{"compound": "rhombohedral K₂MoO₃(TeO₃)", "space_group": "R3m, rhombohedral", "method": "DFT-r2SCAN", "density ρ [g/cm^3]": 4.26, "energy above the convex hull of competing phases [meV/atom]": 64, "cohesive energy (E_coh) [eV atom⁻¹]": 4.52}
{"compound": "monoclinic bismuth tantalate", "space_group": "C2/c, monoclinic", "measured": "BiTaO4 (Pnna): volume 13.72 Å³/atom (diffraction)", "method": "DFT-HSE06", "cell volume per atom [Å³/atom]": 13.2}
{"compound": "tetragonal BaPoI", "space_group": "P4/nmm, tetragonal", "method": "r²SCAN+rVV10", "formation energy from the elements [eV atom⁻¹]": -1.68}
{"compound": "rhombohedral bismuth telluride", "space_group": "R3̄m, rhombohedral", "measured": "density 7.8587 g/cm³", "method": "optB86b-vdW", "density ρ [g/cm^3]": 7.59}